Calculated properties

1. Sr₂CaNSb [Imma, #74]: SevenNet-0+D3(BJ) (machine-learned potential) average volume per atom 25.6 Å3/atom
2. magnesium cadmium mercury selenide (MgCdHgSe₃) [C222₁, #20]: r2SCAN+D4 effective mass of electrons 0.11 m₀
3. sodium manganese bismuth oxide (Na₃Mn₂BiO₆) [C2, #5]: DFT (r2SCAN) calculated band gap 1.30 eV
4. ε-Co₃N, biaxially strained by +1.6% in the (10-10) plane: PBEsol+DMFT calculated band gap 0.00 eV
5. Ti2MoCo [Fm-3m]: AM05 electronic DOS in a window of about ±0.2 eV centered on the Fermi energy 1.002 states/eV per atom, ⟨vF⟩ 3.048 10⁵ m/s
6. CO2 [Pbcn], at 1.5 GPa: HSE06+D3 lattice parameter a 4.640 Å, cell parameter along the b axis 6.126 Å, cell parameter along the c axis 5.699 Å, theoretical density 1.805 g/cc, ⟨dNN⟩ 1.161 Å, shortest C–X distance (X in the first shell) 1.161 Å [observed: CO2 (cubic, Pa-3) at ambient pressure: density 1.56 g/cm³ (194 K)]
7. Nb₂MoRu intermetallic [Fm-3m, #225]: DFT (PBEsol) lattice parameter a 6.324 Å, theoretical density 10.05 g/cc, ⟨dNN⟩ 2.739 Å
8. Cd₃BN₃ [P4/mmm, #123]: DFT (PBEsol) lowest optical phonon frequency at Γ (imaginary shown as negative) 49.05 cm^-1
9. SrMgAl₄ intermetallic [F-43m, #216]: hybrid DFT (HSE06) average volume per atom 21.4 Å3/atom
10. lanthanum cobalt gold carbide (La₂CoAuC) [P4/mmm, #123]: DFT (PBEsol) lowest optical phonon frequency at Γ (imaginary shown as negative) -28.81 cm^-1
11. calcium niobium selenide (CaNb₂Se₆) [C2/m, #12]: DFT (LDA) (remark: doubtful: the gap is so narrow that the bands may be inverted) effective mass of electrons 0.95 m₀
12. C4H4O2 [P-1], at 1 GPa: DSH calculated band gap 7.32 eV
13. C₃H₉IPb [P2₁/m, #11]: PET-OMAD-S+D3(BJ) (machine-learned potential) (remark: without LO-TO splitting) ω_max(Γ) 3102 cm^-1
14. manganese cobalt germanide (Mn₃Co₄Ge) [P4/mmm, #123]: DFT (r2SCAN) average volume per atom 11.6 Å3/atom
15. ordered Ba₀.₅Sr₀.₅Pb₂ [P2/m, #10]: DFT (LDA) calculated band gap 0.00 eV
16. Zn3V2O8 [R-3m], -1% biaxial strain in the (0001) plane: DFT (PBEsol) average volume per atom 10.9 Å3/atom
17. tantalum oxide (TaO₂) [Fm-3m, #225]: DFT (PBEsol) average volume per atom 10.1 Å3/atom [observed: TaO2 (I41/a): volume 11.31 Å³/atom (diffraction)]
18. tungsten aluminum oxide (WAlO₄) [C2/m, #12], +3% biaxial strain parallel to (100), zero out-of-plane strain: hybrid DFT (HSE06) calculated direct gap Eg,dir 2.321 eV, elastic strain energy 31.86 meV per atom, average in-plane stress (tensile positive) 16.67 GPa
19. Pd₄Cu₅ intermetallic [I4/mmm, #139]: SG4 electronic DOS in a window of about ±0.2 eV centered on the Fermi energy 0.566 states/eV per atom
20. vanadium molybdenum boride (VMoB) [Cmcm, #63]: DFT (r2SCAN) electronic DOS in a window of about ±0.2 eV centered on the Fermi energy 0.421 states/eV per atom
21. CdPb₃S₃Se [R3m, #160]: r2SCAN+rVV10 (remark: doubtful: it includes the strain energy of another functional's geometry) formation energy per atom -0.72 eV atom⁻¹
22. chalcopyrite CdSnP2 [I-42d], +2% biaxial strain in the (100) plane: hybrid DFT (HSE06) calculated direct gap Eg,dir 1.067 eV, hole effective mass mh* harmonically averaged over directions 0.175 m₀, elastic strain energy 5.252 meV per atom, average in-plane stress (tensile positive) 1.708 GPa [observed: unstrained CdSnP2 (chalcopyrite, I-42d): band gap 1.17 eV (direct, lowest interband transition A)]
23. K₂GeI₄ [I4/mmm, #139]: DFT (r2SCAN) ΘD (elastic) 129.1 K
24. RbLiSiF6 [P312]: DFT (PBEsol) average volume per atom 14.7 Å3/atom